First-principles data

According to LDA, triclinic C12H10P2Te2 in P1 (2 GPa) has a hole mass (harmonic mean over directions) of 0.991 m_e.
At the LDA level, tetragonal NaHg2GaS4 in I-42m (under biaxial strain of +2.25% in the (001) plane, other dimensions fixed) shows an electron effective mass of 0.10 electron masses.
According to PET-OMat-S (machine-learned potential), HgAsN in P3m1 (remark: doubtful: it relaxed to a cell whose proportions differ from the given one's by over 8%) has an elastic constant C11 of 127.0 GPa, an elastic constant C12 of 62.64 GPa, an elastic constant C13 of -1.17 GPa, an elastic constant C33 of 22.05 GPa and an elastic constant C44 of -5.00 GPa.
According to BLYP, hexagonal NaCdCO3F in P-6m2 has a formation energy of -1.73 eV per atom.
At the PBEsol level, orthorhombic TaIr3 in Pmmn shows a volume of 14.7 Å³ per atom. Measurements on TaIr3 (Pm-3m) find a volume of 14.67 Å³/atom (diffraction).
According to WC, trigonal GaBN2 in P3m1 ((0001) biaxial strain, ε = +2%) has an electron effective mass of 0.35 electron masses.
At the PBEsol level, rhombohedral Cr2Se3 in R-3 (-3% biaxial strain in the (0001) plane, other dimensions held) shows a density of states within about 0.2 eV of the Fermi level of 0.393 states/eV per atom, a spin polarisation near the Fermi level of 41.16 %, a largest spin moment on one atom of 2.728 μB, an energy relative to the unstrained cell of 19.15 meV/atom and a mean in-plane stress, positive in tension of -4.803 GPa. As measured, unstrained Cr2Se3 (R-3) has an ordered moment of 2.6 μB (for Cr, 6.5 K, quoted from the magnetic structure study of Adachi et al.).
At the PBEsol level, MoCu3RuNi3 in Pmm2 shows a volume of 11.8 Å³ per atom.
According to vdW-DF-cx, O2BrF in Cc (at 1 GPa) has a volume of 14.1 Å³ per atom.
According to SOGGA, K4InBrCl4 in Cm (+1.2% biaxial strain in the (001) plane) has a theoretical smallest direct gap of 3.182 eV.
According to HSE06, cubic TaCoNiPt in F-43m has a theoretical band gap of 0.00 eV.
At the MACE-MPA-0 (machine-learned potential) level, tetragonal Ti2VW3 in P4/mmm (remark: without LO-TO splitting) shows a highest zone-center phonon of 241 cm⁻¹.
According to r2SCAN+D3(BJ), InAl6P7 in R3m (+1% uniaxial strain along [11-20]) has a theoretical smallest direct gap of 2.398 eV.
At the revTPSS level, cubic double perovskite strontium aluminum niobate shows a theoretical band gap of 3.13 eV.
According to r2SCAN+rVV10, monoclinic ordered RhI2.5Br0.5 in Cm has a volume of 31.6 Å³ per atom.
At the HSEsol level, tetragonal MgPt4PdSb in P4/mmm (under biaxial strain of +1.5% in the (001) plane, other dimensions fixed) shows a density of states within about 0.2 eV of the Fermi level of 0.267 states/eV per atom.
According to rev-vdW-DF2, orthorhombic TiSe5 in Cmcm ((010) biaxial strain, ε = -1.2%) has a reflectance at 589 nm of 43.38 %, a refractive index at 589 nm of 2.591, a refractive index at 193 nm of 1.111 and an extinction coefficient at 193 nm of 1.362.
According to PBEsol, trigonal Au7Mn2 in P-31m (remark: not the ground state) has a magnetic moment of 0.91 μB per atom.
According to PBEsol, orthorhombic CoAl2SO8 in Cmmm ((001) biaxial strain, ε = -1.6%) has a volume of 8.3 Å³ per atom.
According to PBEsol, orthorhombic Ti3NbW2Ag2 in Pmm2 (3 GPa) has a volume of 16.1 Å³ per atom.
According to HSEsol, Ta3O8 in Pmma (+1.5% uniaxial strain along [010], other dimensions held) has a theoretical band gap of 0.00 eV.
At the rev-vdW-DF2 level, TaSeS in Pm shows a volume of 20.5 Å³ per atom.
According to LDA, trigonal FePtSe in P-3m1 (remark: doubtful: it includes the strain energy of another functional's geometry) has a formation energy of 0.07 eV per atom.
At the HSE12 level, rock-salt ScN in Fm-3m (+0.75% biaxial strain in the (110) plane) shows a theoretical band gap of 1.20 eV. In experiments on unstrained ScN (Fm-3m), the band gap is 0.9 eV.